Computed values

trigonal Nb2CH (P3m1, trigonal) | phonons alone in PBEsol, at 300 K | electronic mean free path ℓ at room temperature 12.6 nm
Nd3ON2 (P-3m1) | r²SCAN | formation enthalpy -1.90 eV/atom
ScWO4 (Cmmm) | r2SCAN+U | crystallographic density Dx 6.93 g/cm3 | decomposition energy ΔEd (compound minus competing phases) -14 meV per atom
cubic La3NaGeTe3 (Pm-3m, cubic) | r2SCAN+rVV10 | formation enthalpy -1.56 eV/atom
orthorhombic Sn3Os4Ru4W12Ta4Ti3 (Cmmm, orthorhombic) | r²SCAN | net magnetization 0.00 Bohr magnetons per atom
CuAu-ordered GaCuS2 | r²SCAN | crystallographic density Dx 4.42 g/cm3 | decomposition energy ΔEd (compound minus competing phases) 10 meV per atom | cohesive energy 3.86 eV/atom [experiment: GaCuS2 (chalcopyrite, I-42d): density = 4.35 g/cm³]
orthorhombic Lu2SeS2 (Immm, orthorhombic) | HSE | calculated electronic band gap 2.59 eV
monoclinic Al3GaP2S3 (P21, monoclinic) | r2SCANh | static k value 8.1
monoclinic ULi5S5 (C2/m, monoclinic) | r²SCAN | bulk modulus B 41 GPa
hexagonal PbRa3O (P63/mmc, hexagonal), temperature: 300 | scattering in proportion to the density of states in r2SCAN with spin-orbit coupling | Seebeck coefficient α (no doping, 300 K, 1/τ ∝ DOS) 129 μV/K
CdAl22SiSb24 (P-42m) | r2SCAN+rVV10 | bulk modulus B 56 GPa
tetragonal Hg2GeSe4 (P-42m, tetragonal), (001) surface plane | r2SCAN+rVV10 | surface formation energy 0.31 J/m^2
tetragonal PbS (P4/nnc, tetragonal) | optB86b-vdW | net magnetization 0.00 Bohr magnetons per atom
hexagonal AlTlO3 (P63/mmc, hexagonal), temperature: 300, bands: hse06, carriers: electrons, doping: 19 | r2SCAN's bands fitted to HSE06's (with spin-orbit coupling) | bandgap of the input band structure (HSE06 with SOC) 2.32 eV
Ca5Mg12Al12 (I-43m) | r²SCAN | shear modulus G 34 GPa | tensile modulus 84 GPa
brannerite-type V2ZnO6 (C2/m, monoclinic) | r2SCANh | calculated minimum direct band gap 3.64 eV | crystallographic density Dx 4.34 g/cm3 | decomposition energy ΔEd (compound minus competing phases) 6 meV per atom [experiment: smallest direct gap = 2.6 eV (powder, diffuse reflectance); V2ZnO6 (C2): density = 4.38 g/cm³ (single crystal, X-ray density)]
rhombohedral MoBO3 (R-3c, rhombohedral) | r2SCAN+U, with HSE06's ε∞ | wavenumber of the highest vibrational mode at the Brillouin zone center with TO–LO splitting 1374 cm^-1
Ga3AsSe3 (R3m) | r²SCAN | high-frequency dielectric constant ε∞ (r2SCAN) 8.65
tetragonal Ba2RbSiO4F (I4/mcm, tetragonal) | r²SCAN | high-frequency dielectric constant ε∞ 3.02 | frequency of the lowest-lying optic mode at the zone centre 35 cm^-1 | wavenumber of the highest vibrational mode at the Brillouin zone center with TO–LO splitting 955 cm^-1
2H-SnS2 (P-3m1, trigonal), carriers: electrons | a thermal average over PBEsol's bands (fitted to HSE06's) | electron conductivity effective mass (HSE06) 0.406 m₀
orthorhombic InErO3 (Ibca, orthorhombic) | HSE (remark: 4f levels left out) | calculated minimum direct band gap 3.62 eV | calculated band gap including spin-orbit coupling 3.62 eV
orthorhombic PdZn2O3 (Immm, orthorhombic), carriers: electrons | HSE | HSE06 electron effective mass along the lightest direction 0.18 m₀ | me* (HSE06, heaviest direction) 3.67 m₀ | assured DOS mass md* for electrons from HSE06 0.84 m₀ | Nv*K* (electrons, HSE06) 2.6 | assured electron Fermi-surface complexity factor Nv*K* at the HSE06 level 2.6 | min[E_CB2(k) − E_CB1(k)] for k near the CBM (HSE06, up to 5 eV) 3.16 eV
trigonal K6O (P-3m1, trigonal), (01-12) surface plane | r²SCAN (remark: perhaps lowered by a distortion) | surface formation energy 0.09 J/m^2
rhombohedral NbCaN2 (R-3m, rhombohedral) | r²SCAN | mean imaginary relative permittivity ε″ due to interband transitions in the 800–2500 nm range 2.1 | ⟨σ_abs⟩/V over the 700–1350 nm band for a small sphere in H₂O 18.6 μm² per μm³ | ⟨σ_abs⟩/V over the 400–700 nm band for a small sphere in H₂O 14.5 μm² per μm³
tetragonal Ti5C4H (I4/m, tetragonal) | r²SCAN | crystallographic density Dx 4.71 g/cm3 | decomposition energy ΔEd (compound minus competing phases) 30 meV per atom | cohesive energy 6.55 eV/atom | DOS(EF) 0.42 per eV per atom
orthorhombic BF3 (Cmc21, orthorhombic) | r2SCAN+rVV10 | net magnetization 0.00 Bohr magnetons per atom
rhombohedral ZrHfN2 (R-3m, rhombohedral), spin-orbit: if heavy | the bands' velocities (r2SCAN, with PBEsol's spin-orbit correction) | unscreened plasma frequency (r2SCAN, spin-orbit corrected where applicable) 7.79 eV
CrNbO4 (C2/m) | r2SCAN+U | crystallographic density Dx 4.62 g/cm3 | decomposition energy ΔEd (compound minus competing phases) -19 meV per atom
Ta3V6WGe2 (P3m1) | GGA-PBEsol | formation enthalpy -0.25 eV/atom
Mg2Zn2GeSi2As6S (P1) | r2SCANh | calculated minimum direct band gap 2.27 eV | crystallographic density Dx 4.16 g/cm3
Nd2SiO5 (P21/c) | r²SCAN | volume 13.8 A^3/atom
trigonal W2AlTlO8 (P-3m1, trigonal) | r2SCAN+rVV10 | volume 16.1 A^3/atom